Computed values

Compound & Space group & System & Functional & Remark & Result & measured \\
\hline
ordered Hg0.375Zn0.625S & #156 & - & PBE & - & cell length a 3.978 Å; c lattice constant 26.34 Å; D_calc 5.453 g/cm^3; mean NN distance 2.395 Å; minimum first-shell distance around Hg 2.550 Å; maximum first-shell Hg–neighbour separation r_max 2.552 Å & - \\
CdZnTe2 & P3m1 & +0.75% uniaxial strain along [11-20] & PBE0@PBE & - & theoretical band gap E_g 2.25 eV & - \\
rock-salt CaS & - & - & PBE & - & reciprocal of the direction-averaged inverse hole effective mass 0.506 m₀ & - \\
tantalum vanadium oxide (TaVO5) & #11 & -1% axial strain in the [100] direction & PET-OMat-S (machine-learned potential) & - & E_strained − E_unstrained 0.633 meV atom⁻¹; applied uniaxial stress (σ > 0 for tension) -1.638 GPa & - \\
rutile-type ZrO2 & - & - & r2SCAN & - & theoretical E_g (direct) 4.111 eV & ZrO2 (monoclinic, P21/c): smallest direct gap = 5.3 eV (electron energy loss spectroscopy) \\
ordered Mg2Hf0.5Ti0.5O4 & #17 & biaxially strained by +2.4% in the (001) plane & SevenNet-0 (machine-learned potential) & - & atomic volume 11.8 Å3/atom & - \\
ferroelectric LiNbO3 & #161 & - & PBE0@PBE & - & theoretical E_g (direct) 6.171 eV & smallest direct gap = 3.8 eV (single crystal, optical absorption) \\
TlO4Cl & #216 & - & LDA & - & theoretical band gap E_g 4.60 eV & - \\
ordered Si0.5Ge0.5 & #166 & biaxially strained by -1% in the (0001) plane & PBEsol & - & lowest optical phonon frequency at Γ (imaginary shown as negative) 72.67 cm^-1 & - \\
ordered Sn0.0625Ge0.0625Si0.875 & #111 & +3% axial strain in the [001] direction & HSE06@PBE & - & theoretical E_g (direct) 0.765 eV & - \\
ordered Sr0.5Ca0.5TiO3 & #65 & - & SevenNet-l3i5 (machine-learned potential) & - & atomic volume 11.9 Å3/atom & - \\
Ti2TaVSi4 & Pmm2 & +1.5% biaxial strain in the (001) plane & vdW-DF-cx & - & DOS within ~0.2 eV of E_F 0.489 states/eV per atom & - \\
Pt2PdNiSi4 & Pm & -1% biaxial strain in the (001) plane & PBEsol & - & cell length a 5.386 Å; lattice constant b 3.474 Å; c lattice constant 5.950 Å; D_calc 9.958 g/cm^3; mean NN distance 2.368 Å; minimum first-shell distance around Si 2.331 Å & - \\
ordered LiTa0.5Nb0.5O3 & #148 & - & PBE & - & elastic stiffness constant C13 97.88 GPa; elastic stiffness constant C33 275.5 GPa; elastic stiffness constant C44 110.9 GPa; ν_H 0.220; speed of sound (longitudinal, polycrystalline) 6.840 km s⁻¹; shear sound speed (polycrystalline) 4.097 km s⁻¹ & - \\
silver chloride (AgCl) & #216 & - & RPBE & - & atomic volume 30.0 Å3/atom & AgCl (Fm-3m): volume = 21.33 Å³/atom (diffraction) \\
magnesium chloride (MgCl2) & #58 & - & PBEsol & - & incompressibility 37 GPa & - \\
Si8C3Ge5 & Pm & - & PET-OMat-S (machine-learned potential) & - & E_form 0.46 eV atom⁻¹ & - \\
TiSiC2 & P3m1 & - & PBEsol & - & Debye characteristic temperature from elastic data 676.5 K & - \\
MgCdSn2O6 & Cm & - & r2SCAN & - & theoretical E_g (direct) 1.749 eV & - \\
lithium silver zinc silicide (Li4Ag2ZnSi) & #160 & - & PBEsol & - & atomic volume 14.4 Å3/atom & - \\
calcium gold arsenide (Ca2AuAs) & #225 & biaxially strained by -1.5% in the (110) plane & PBEsol & - & atomic volume 22.4 Å3/atom & - \\
RbO3Br & #160 & - & r2SCAN & - & theoretical E_g (direct) 4.268 eV & - \\
ordered CuIn0.5Al0.5O2 & #10 & - & GW (G₀W₀@PBEsol) & - & theoretical band gap E_g 2.25 eV & - \\
cadmium mercury zinc sulfide (CdHgZnS3) & #156 & biaxially strained by -1% in the (0001) plane & Stillinger-Weber (force field) & without LO-TO splitting & maximum zone-center phonon frequency (no LO-TO splitting) 449 cm^-1 & - \\
Sn4SiC3 & #25 & - & r2SCAN & - & atomic volume 19.0 Å3/atom & - \\
potassium lithium indium chloride (K2LiInCl6) & #123 & - & PBEsol & - & Voigt–Reuss–Hill shear modulus 7.95 GPa; aggregate Young's modulus Y (VRH) 21.37 GPa; elastic stiffness constant C11 62.59 GPa; elastic stiffness constant C12 13.23 GPa; elastic stiffness constant C13 10.31 GPa & - \\
AlB2N3 & #42 & at p = 1.5 GPa & PBE & - & theoretical band gap E_g 2.08 eV & - \\
NbTi2Si2Ge & #10 & - & r2SCAN & - & E_form -0.46 eV atom⁻¹ & - \\
ordered AlP0.5Sb0.5 & #115 & - & PET-OMat-S (machine-learned potential) & - & lowest optical phonon frequency at Γ (imaginary shown as negative) 95.91 cm^-1 & - \\
scandium platinum antimonide (ScPtSb) & #216 & in the ScNiSb lattice & PBEsol & - & elastic stiffness constant C44 85.23 GPa; ν_H 0.350; speed of sound (longitudinal, polycrystalline) 5.462 km s⁻¹; shear sound speed (polycrystalline) 2.621 km s⁻¹; Debye characteristic temperature from elastic data 333.1 K & - \\
ordered Ta0.5Nb0.5Sb & #44 & - & LDA & - & atomic volume 20.4 Å3/atom & - \\
zirconium tin selenide (ZrSnSe4) & - & 2D sheet & PBEsol & - & cell length a 3.711 Å; lattice constant b 6.672 Å; mean NN distance 2.682 Å; thickness between the outermost atoms 3.196 Å & - \\